[PET-OMAD-S (machine-learned potential)] TaNbW2S8 (Cmmm): shear modulus (Hill average) = 44.26 GPa, Young's modulus (Hill average) = 119.2 GPa
[PET-OMat-S (machine-learned potential)] Pt3CuAl4 (R3): shear modulus (Hill average) = 58.71 GPa, Young's modulus (Hill average) = 157.6 GPa, elastic constant C11 = 254.3 GPa, elastic constant C12 = 125.6 GPa, elastic constant C13 = 126.8 GPa, elastic constant C33 = 232.3 GPa
[MACE-MPA-0 (machine-learned potential)] MoTiN2 (P4/mmm): shear modulus (Hill average) = 79.70 GPa, Young's modulus (Hill average) = 218.4 GPa, elastic constant C11 = 402.0 GPa, elastic constant C12 = 305.8 GPa, elastic constant C13 = 143.0 GPa, elastic constant C33 = 534.4 GPa
[PET-OMat-S (machine-learned potential)] KNaLi2Se2 (P4mm): shear modulus (Hill average) = 13.21 GPa, Young's modulus (Hill average) = 33.20 GPa, elastic constant C11 = 53.59 GPa, elastic constant C12 = 7.73 GPa, elastic constant C13 = 17.61 GPa, elastic constant C33 = 23.01 GPa
[DFT-PBEsol] ordered ZnSe0.5Te0.5 (P2): shear modulus (Hill average) = 30.38 GPa, Young's modulus (Hill average) = 78.38 GPa
[PET-OMAD-S (machine-learned potential)] Sc3BSn (Pm-3m): shear modulus (Hill average) = 68.47 GPa, Young's modulus (Hill average) = 161.6 GPa, elastic constant C11 = 198.2 GPa, elastic constant C12 = 27.01 GPa, elastic constant C44 = 58.96 GPa, Poisson's ratio (Hill average) = 0.180
[MACE-MPA-0 (machine-learned potential)] V3GaO6 (R3) (remark: doubtful): shear modulus (Hill average) = 13.14 GPa, Young's modulus (Hill average) = 35.40 GPa, elastic constant C11 = 102.7 GPa, elastic constant C12 = 63.99 GPa, elastic constant C13 = 10.92 GPa, elastic constant C33 = 38.33 GPa
[PET-OMat-S (machine-learned potential)] Sn2GeSiN4 (Cm): shear modulus (Hill average) = 80.51 GPa, Young's modulus (Hill average) = 194.4 GPa, highest zone-centre vibration of the computed cell = 865.0 cm⁻¹
[PET-OMat-S (machine-learned potential)] HfRu2VO8 (P-4m2): shear modulus (Hill average) = 41.79 GPa, Young's modulus (Hill average) = 115.8 GPa, elastic constant C11 = 283.8 GPa, elastic constant C12 = 146.7 GPa, elastic constant C13 = 124.8 GPa, elastic constant C33 = 190.7 GPa
[PET-OMat-S (machine-learned potential)] Ag4PdNiSn2 (P-4m2) (remark: doubtful: it relaxed to a cell whose proportions differ from the given one's by over 8%): shear modulus (Hill average) = 15.83 GPa, Young's modulus (Hill average) = 44.84 GPa, elastic constant C11 = 127.6 GPa, elastic constant C12 = 55.66 GPa, elastic constant C13 = 87.30 GPa, elastic constant C33 = 89.02 GPa
[MACE-MPA-0 (machine-learned potential)] CdHgZnS3 (P3m1): shear modulus (Hill average) = 18.17 GPa, Young's modulus (Hill average) = 48.99 GPa, elastic constant C11 = 82.35 GPa, elastic constant C12 = 40.13 GPa, elastic constant C13 = 35.25 GPa, elastic constant C33 = 99.37 GPa
[PET-OMat-S (machine-learned potential)] CeCo2Ga2 (I4/mmm): shear modulus (Hill average) = 32.28 GPa, Young's modulus (Hill average) = 87.39 GPa, elastic constant C11 = 128.2 GPa, elastic constant C12 = 91.00 GPa, elastic constant C13 = 80.02 GPa, elastic constant C33 = 137.7 GPa
[DFT-PBE] zinc-blende Si0.5Ge0.5: shear modulus (Hill average) = 56.21 GPa, Young's modulus (Hill average) = 134.5 GPa, energy relative to the Pm structure = -8.68 meV/atom, Poisson's ratio (Hill average) = 0.197, Vickers hardness (empirical estimate) = 8.488 GPa
[PET-MAD-S 1.6 (machine-learned potential)] ordered GaP0.5As0.5 (P3m1): shear modulus (Hill average) = 44.73 GPa, Young's modulus (Hill average) = 110.8 GPa, elastic constant C11 = 135.8 GPa, elastic constant C12 = 45.38 GPa, elastic constant C13 = 28.62 GPa, elastic constant C33 = 159.0 GPa
[DFT (LDA)] cubic ZrO2 (Fm-3m): shear modulus (Hill average) = 131.6 GPa, Young's modulus (Hill average) = 341.8 GPa, elastic constant C11 = 587.1 GPa, elastic constant C12 = 131.3 GPa, elastic constant C44 = 89.53 GPa [observed: Young's modulus = 200 GPa (cubic, ceramic, 293 K), C11 = 410 GPa (cubic, single crystal), C12 = 110 GPa (cubic, single crystal), C44 = 60 GPa (cubic, single crystal, Y2O3-stabilised, 4-20 wt% Y2O3); ZrO2 (monoclinic, P21/c): shear modulus = 97 GPa (polycrystal, extrapolated to zero porosity)]
[MACE-MPA-0+D3(BJ) (machine-learned potential)] rutile GeO2 (P42/mnm): shear modulus (Hill average) = 134.2 GPa, Young's modulus (Hill average) = 333.3 GPa, elastic constant C11 = 293.5 GPa, elastic constant C12 = 159.1 GPa, elastic constant C13 = 147.9 GPa, elastic constant C33 = 478.6 GPa [observed: shear modulus = 150.8 GPa (rutile structure, 298 K, isotropic average), Young's modulus = 378 GPa (tetragonal), C11 = 337.2 GPa (rutile structure, 298 K), C12 = 188.2 GPa (rutile structure, 298 K), C13 = 187.4 GPa (single crystal, ultrasonics), C33 = 599.4 GPa (single crystal, ultrasonics)]
[PET-OMat-S (machine-learned potential)] MnCoC2O6 (R-3): shear modulus (Hill average) = 50.22 GPa, Young's modulus (Hill average) = 129.7 GPa, elastic constant C11 = 214.1 GPa, elastic constant C12 = 79.76 GPa, elastic constant C13 = 65.29 GPa, elastic constant C33 = 123.7 GPa
[MACE-MPA-0 (machine-learned potential)] wurtzite MgS (P6_3mc), wurtzite input cell: shear modulus (Hill average) = 19.26 GPa, Young's modulus (Hill average) = 51.70 GPa, energy relative to the rocksalt structure = -0.74 meV/atom, Poisson's ratio (Hill average) = 0.342, longitudinal speed of sound in a polycrystal = 6.311 km/s, transverse speed of sound in a polycrystal = 3.089 km/s
[DFT-PBE] ordered Zr0.25Hf0.75O2 (C222): shear modulus (Hill average) = 46.97 GPa, Young's modulus (Hill average) = 129.7 GPa, Poisson's ratio (Hill average) = 0.381, longitudinal speed of sound in a polycrystal = 5.775 km/s, transverse speed of sound in a polycrystal = 2.532 km/s
[PET-OMat-S (machine-learned potential)] HfZrAs3Se (P4mm): shear modulus (Hill average) = 58.43 GPa, Young's modulus (Hill average) = 149.0 GPa, elastic constant C11 = 170.1 GPa, elastic constant C12 = 98.05 GPa, elastic constant C13 = 61.60 GPa, elastic constant C33 = 209.2 GPa
[DFT-PBE] hawleyite (CdS): shear modulus (Hill average) = 17.32 GPa, Young's modulus (Hill average) = 46.91 GPa, elastic constant C11 = 66.49 GPa, elastic constant C12 = 47.00 GPa, elastic constant C44 = 25.46 GPa [observed: CdS (P63mc): Young's modulus = 45 GPa; CdS (hexagonal, P63mc): shear modulus = 15 GPa (293 K, polycrystal average from single-crystal data)]
[PET-OMat-S (machine-learned potential)] ordered GdGe0.5Si0.5 (Amm2): shear modulus (Hill average) = 38.73 GPa, Young's modulus (Hill average) = 96.81 GPa, Poisson's ratio (Hill average) = 0.250, longitudinal speed of sound in a polycrystal = 3.950 km/s, transverse speed of sound in a polycrystal = 2.281 km/s, elastic Debye temperature = 264.5 K
[MACE-MPA-0 (machine-learned potential)] RbLaBi (I4/mmm): shear modulus (Hill average) = 11.57 GPa, Young's modulus (Hill average) = 28.77 GPa, elastic constant C11 = 37.45 GPa, elastic constant C12 = 12.52 GPa, elastic constant C13 = 8.73 GPa, elastic constant C33 = 33.88 GPa
[PET-OMat-S (machine-learned potential)] ZrCoNiSi2 (I-4m2): shear modulus (Hill average) = 79.22 GPa, Young's modulus (Hill average) = 205.2 GPa, elastic constant C11 = 244.7 GPa, elastic constant C12 = 106.1 GPa, elastic constant C13 = 137.6 GPa, elastic constant C33 = 257.8 GPa
[SevenNet-l3i5 (machine-learned potential)] In4P2AsBi (R3m): shear modulus (Hill average) = 19.44 GPa, Young's modulus (Hill average) = 50.66 GPa, elastic constant C11 = 66.43 GPa, elastic constant C12 = 28.03 GPa, elastic constant C13 = 27.64 GPa, elastic constant C33 = 89.38 GPa
[MACE-MPA-0 (machine-learned potential)] Fe3Co2Pt (P4/mmm): shear modulus (Hill average) = 61.01 GPa, Young's modulus (Hill average) = 165.5 GPa, elastic constant C11 = 274.8 GPa, elastic constant C12 = 102.9 GPa, elastic constant C13 = 199.1 GPa, elastic constant C33 = 238.8 GPa
[DFT-PBEsol] NaHgP (P6_3mc): shear modulus (Hill average) = 12.78 GPa, Young's modulus (Hill average) = 33.96 GPa, elastic constant C11 = 95.63 GPa, elastic constant C12 = 48.76 GPa, elastic constant C13 = 5.75 GPa, elastic constant C33 = 37.74 GPa
[DFT-PBEsol] K2NiF4-type Rb2MgF4: shear modulus (Hill average) = 22.76 GPa, Young's modulus (Hill average) = 58.53 GPa, elastic constant C11 = 87.50 GPa, elastic constant C12 = 29.89 GPa, elastic constant C13 = 24.98 GPa
[MACE-MPA-0 (machine-learned potential)] NaLiTa2O6 (R3): shear modulus (Hill average) = 70.63 GPa, Young's modulus (Hill average) = 172.6 GPa, elastic constant C11 = 200.5 GPa, elastic constant C12 = 40.97 GPa, elastic constant C13 = 60.69 GPa, elastic constant C33 = 206.3 GPa
[AM05] ordered Ga0.5Al0.5Sb (R3m): shear modulus (Hill average) = 31.30 GPa, Young's modulus (Hill average) = 78.18 GPa, elastic constant C11 = 98.82 GPa, elastic constant C12 = 31.42 GPa, elastic constant C13 = 25.62 GPa
[PET-OMat-S (machine-learned potential)] ordered CdSe0.5Te0.5 (R3m): shear modulus (Hill average) = 13.94 GPa, Young's modulus (Hill average) = 37.39 GPa, elastic constant C11 = 62.06 GPa, elastic constant C12 = 29.62 GPa, elastic constant C13 = 26.01 GPa, elastic constant C33 = 66.50 GPa
[MACE-MPA-0 (machine-learned potential)] L12 InPt3 (Pm-3m): shear modulus (Hill average) = 59.25 GPa, Young's modulus (Hill average) = 160.9 GPa, elastic constant C11 = 243.4 GPa, elastic constant C12 = 161.6 GPa, elastic constant C44 = 75.98 GPa, Poisson's ratio (Hill average) = 0.358